Computed values

K2CuAuI6 (space group I4/mmm) by AM05 -> electron effective mass m* 0.35 m₀
Sr2Mo2CP2 (space group C2/m), on the lattice of Sr2Mn2CP2 by r2SCAN meta-GGA -> ⟨d_NN⟩ 2.292 Å, first-shell ⟨d⟩ at the Mo site 1.914 Å
LiMgPdPb (space group F-43m) by DFT (PBEsol) -> c44 51.15 GPa, Poisson's ratio ν_H in the Hill approximation 0.315, speed of sound (longitudinal, polycrystalline) 3.667 km/s, transverse sound velocity v_t of the polycrystalline aggregate 1.907 km/s, Debye temperature Θ_D from the average sound velocity 243.7 K
Ba2MnZn2As2O2 (space group I4/mmm), spins ferromagnetic by DFT (PBEsol) -> a-axis lattice constant 4.175 Å, c-axis length 19.07 Å, crystallographic density D_x 6.414 g/cm^3, ⟨d_NN⟩ 2.438 Å; vs expt.: Ba2MnZn2As2O2 (I4/mmm): a = 4.234 Å
Al2Se3 (space group Pna21), +0.8% uniaxial strain along [100] by HSE06 hybrid DFT -> calculated E_g^dir 1.837 eV; vs expt.: unstrained Al2Se3 (wurtzite, P63mc): band gap = 3.1 eV (298 K)
La3Fe2Ge4 (space group C2/m) by DFT (PBEsol) -> a-axis lattice constant 11.23 Å, cell length b 4.226 Å, c-axis length 8.157 Å, crystallographic density D_x 7.348 g/cm^3, ⟨d_NN⟩ 2.587 Å, conventional unit-cell parameter β 107.1 °
ordered Sn0.4Si0.2Ge0.4 (space group R3m) by BLYP (remark: doubtful: it includes the strain energy of another functional's geometry) -> E_f 0.17 eV/atom
CsRbPdH4 (space group I-4m2) by HSE06 hybrid DFT -> atomic volume 23.7 Å^3/atom
Sn4TeS7 (space group P3m1) by HISS -> electron effective mass m* 0.43 m₀
Zr4MoN4 (space group I4/m), +0.75% biaxial strain in the (001) plane by MS-PBEl -> atomic volume 12.9 Å^3/atom
ScCo3B2 (space group P6/mmm), +2.25% shear strain between [11-20] and [0001] by WC -> near-Fermi-level density of states (DOS, window half-width ≈ 0.2 eV) 0.510 states/eV per atom
AlTaNi2 (space group P4/mmm) by r2SCAN meta-GGA -> atomic volume 12.8 Å^3/atom